- PbSnO2 (space group R3m): DFT (LDA) atomic volume 17.5 Å³/atom
- AgCrP<sub>2</sub>Se<sub>6</sub> (space group C2), two-dimensional crystal, 2 layers thick: DFT-PBE net spin moment 0.30 Bohr magnetons per atom
- HfZrO4 (space group Cmmm), Ti substituting for Hf, 1 in 4: DFT-PBE a-axis lattice constant 6.869 Å, b lattice parameter 6.884 Å, c 3.218 Å, average of the 6 shortest interatomic distances from the doping site 2.011 Å, volume change per atom -2.102 %
- GeO<sub>4</sub>Sn (space group Pmn2<sub>1</sub>), neutral Ge monovacancy, 24-atom host supercell: mBJ (remark: doubtful) computed largest gap near E<sub>F</sub> 1.127 eV
- CsKAgSbCl6 (space group F-43m): DFT-r2SCAN (remark: doubtful: the cell and its end members may not have kept one structure) formation energy referenced to the Fm-3m phases of Cs<sub>2</sub>AgSbCl<sub>6</sub> and K<sub>2</sub>AgSbCl<sub>6</sub> 0.828 meV atom⁻¹
- AlAs<sub>2</sub>Ga<sub>3</sub>P<sub>2</sub> (space group Pm): DFT-PBEsol average distance from Al to its 4 nearest neighbors 2.403 Å, average distance from Ga to its 4 nearest neighbors 2.406 Å
- ClNNaSc (space group R3m), neutral Sc-on-Na antisite defect, 52-atom host supercell: DFT-PBEsol net spin magnetic moment per cell 2 μB, largest on-site spin moment 0.298 μB
- AlAs<sub>3</sub>GaIn (space group Cm), (010)-oriented surface, 4.2 Å thick film: HSE06@PBE electron affinity 3.27 eV
- GeIrPd (space group P31m): DFT-PBE N(E) within ~0.4 eV of E<sub>F</sub> 0.689 states/eV per atom
- Y, (0001) thin film, about 11 Å thick, with lanthanum in place of the outermost yttrium: DFT-PBEsol work function φ 3.20 eV
- Ge<sub>2</sub>PdPt (space group Pmc2<sub>1</sub>): PET-OMat-S (machine-learned potential) lowest ω<sub>opt</sub>(Γ) (< 0 if imaginary) 52.82 cm^-1
- Mo3Ir (space group Pm-3n), Pt substituting for Ir, 25% Pt: MS2 N(E) within ~0.4 eV of E<sub>F</sub> 1.079 states/eV per atom
- Fe4Ni (space group C2/m): EAM (force field) bulk modulus 181 GPa [lab value: Fe0.8Ni0.2 (alloy, ε (hcp), P63/mmc): bulk modulus = 171.8 GPa (high-pressure phase, extrapolated to zero pressure, diamond-anvil XRD)]
- MoP2 (space group C2/m), (100) surface, 11.2 Å film: DFT-PBE computed band gap E<sub>g</sub> 0.00 eV [lab value: bulk MoP2 (orthorhombic Cmc21): band gap = 0 eV (metallic, no gap)]
- NiSiV (space group F-43m), (110)-oriented surface, 3.8 Å thick film: DFT-PBE work function φ 4.41 eV
- BP, (110) thin film, about 11 Å thick, with nitrogen in place of the outermost phosphorus: DFT-PBE average distance from each atom to its closest neighbor 1.804 Å, height difference Δz between the highest and lowest atoms 8.697 Å, distance from a substituted site to the nearest host atom in the film 1.548 Å
- Ba<sub>2</sub>O<sub>6</sub>TaZr (space group P4/mmm), neutral Ba monovacancy, 30-atom host supercell: DFT (LDA) N(E) within ~0.4 eV of E<sub>F</sub> 0.095 states/eV per atom
- N<sub>2</sub>ScY (space group P4/mmm), (110)-oriented surface, 14.2 Å thick film: DFT-PBE E<sub>vac</sub> − E<sub>VBM</sub> 3.21 eV
- AsSb<sub>5</sub>Sr<sub>3</sub>Zn<sub>6</sub> (space group P31m): PW91 atomic volume 27.2 Å³/atom
- MgCdZn2S4 (space group Cm), (010) surface, 9.8 Å film: DFT (LDA) electron affinity 4.16 eV
- Al<sub>3</sub>Li<sub>4</sub>SnSr<sub>4</sub> (space group P3m1): DFT-PBEsol N(E) within ~0.4 eV of E<sub>F</sub> 0.587 states/eV per atom
- GeSi<sub>7</sub>W<sub>4</sub> (space group Amm2), neutral H in an interstitial position, 36-site supercell, all Δμ = 0 relative to the elemental phases: rSCAN (remark: doubtful: it includes the strain energy of another functional's geometry) E<sub>form</sub> 1.50 eV
- GeHfN<sub>8</sub>Si<sub>4</sub> (space group Pm): DFT-PBEsol (remark: doubtful) formation energy from the elements -1.06 eV atom⁻¹
- Ta3Br8 (space group P-3m1): PBE+D3(BJ) (remark: doubtful) N(E) within ~0.4 eV of E<sub>F</sub> 0.248 states/eV per atom